DFT results

At the PBEsol level, monoclinic Ta-Nb compound Ta2Nb7 (space group C2/m, no. 12) (-2% biaxial strain in the (100) plane) shows a volume per atom of 17.4 Å³ per atom.

According to PBEsol+DMFT, cubic Ba-Rh compound Ba2Rh (space group Fm-3m, no. 225) has a largest screened d-shell local moment in the paramagnetic phase of 0.025 μ_B, a highest instantaneous on-site magnetic moment of the d electrons of 0.869 μ_B and a quasiparticle mass enhancement 1/Z of 1.015.

At the optB86b-vdW level, tetragonal calcium silver arsenide CaAgAs (space group I4/mmm, no. 139) shows a volume per atom of 21.8 Å³ per atom. When CaAgAs (P-62m) is measured, the volume is 21.32 Å³/atom (diffraction).

At the PBEsol level, NbRuMo (space group P3m1) shows a Debye temperature (elastic) of 411.2 K.

According to HSE12+SOC, trigonal Ti-W compound TiW2 (space group P-3m1, no. 164) has a density of states within about 0.2 eV of the Fermi energy of 0.660 states/eV per atom and a ⟨vF⟩ of 4.461 10⁵ m/s.

At the r²SCAN level, tetragonal Mg4Na2Cs2SbAs3 (space group I4mm, no. 107) shows a me* of 0.18 m0.

At the rMS-RPBEl level, rhombohedral Al3InAsP3 (space group R3m, no. 160) (remark: doubtful: it includes the strain energy of another functional's geometry) shows an E_f of -0.49 eV/atom.

At the SevenNet-0+D3(BJ) (machine-learned potential) level, SiSbH (space group P3m1) shows a lowest ω_opt(Γ) (< 0 if imaginary) of 262.7 cm-1.

At the r²SCAN level, triclinic Ca2Si3GeO10 (space group P-1, no. 2) shows a ρ of 3.952 g/cc, a mean nearest-neighbor separation of 1.735 Å, an a-axis length of 5.297 Å, a lattice constant b of 5.351 Å, a c-axis lattice parameter of 6.667 Å and a mean bond length at the Ge site for 4-fold coordination of 1.861 Å.

At the r²SCAN level, HfPdNiCu (space group Pmmm) shows a volume per atom of 14.3 Å³ per atom.

According to r2SCAN+D3(BJ), 3R-MoSSe (space group R3m, no. 160) (remark: without LO-TO splitting) has a highest-frequency Γ mode without LO–TO splitting of 442 cm-1. In the lab, MoSSe (Janus 2H-type monolayer, P3m1) shows a highest zone-centre phonon of 441 cm⁻¹ (monolayer, 298 K, Raman).

At the WC level, MgY2ScC (space group P4/mmm) shows a calculated band gap of 0.00 eV.

According to r²SCAN, orthorhombic AlGa3N2As2 (space group Cmm2, no. 35) has an E_f of -0.34 eV/atom.

According to PBEsol, monoclinic Sn2Cd2AsSb3 (space group C2, no. 5) has a lowest ω_opt(Γ) (< 0 if imaginary) of 32.13 cm-1.

According to r²SCAN, In3Al2P2Sb3 (space group R3m) (+1.5% biaxial strain in the (0001) plane) has a perpendicular strain ε⊥ along the (0001) normal of -0.795 %.

According to HSE06, monoclinic Sr6STeSe4 (space group C2/m, no. 12) (on the lattice of Ba6STeSe4) has a calculated smallest valence-to-conduction band gap at the same k-point of 3.043 eV.

At the PBEsol level, CoPd3 (space group P4/mmm) (+2% biaxial strain in the (001) plane, other dimensions held) shows a magnetic moment of 0.75 Bohr magnetons per atom. Experiment gives unstrained CoPd3 (phase not stated) a saturation moment per atom of 0.85 μB (extrapolated to 0 K and infinite field, magnetic induction).

At the PET-OMat-S (machine-learned potential) level, tetragonal Cr-Ir compound Cr7Ir (space group I4/mmm, no. 139) shows an isotropic shear modulus μ (Hill approximation) of 103.0 GPa, an isotropic Young's modulus in the Voigt–Reuss–Hill (VRH) scheme of 265.1 GPa, an elastic stiffness constant C11 of 332.3 GPa, an elastic stiffness constant C12 of 140.7 GPa, an elastic stiffness constant C13 of 146.5 GPa and an elastic stiffness constant C33 of 337.3 GPa.

According to AM05, tetragonal tantalum aluminum carbide TaAlC2 (space group P4/mmm, no. 123) has a volume per atom of 10.3 Å³ per atom.

According to LDA, cubic Hf-Au-Sn compound HfAuSn (space group F-43m, no. 216) (remark: without LO-TO splitting) has a highest-frequency Γ mode without LO–TO splitting of 164 cm-1.

At the TASK level, rhombohedral gadolinium rubidium sulfide GdRbS2 (space group R-3m, no. 166) shows a largest atomic spin magnetic moment of 6.766 μ_B.

At the rVV10 level, rhombohedral calcium bismuth selenide Ca3Bi2Se6 (space group R-3m, no. 166) shows a calculated band gap of 0.78 eV.

At the r²SCAN level, Heusler Fe2MnGe (remark: doubtful) shows an E_f of 0.07 eV/atom.

According to rVV10, trigonal Y2H2ClI3 (space group P3m1, no. 156) (remark: without LO-TO splitting) has a highest-frequency Γ mode without LO–TO splitting of 970 cm-1.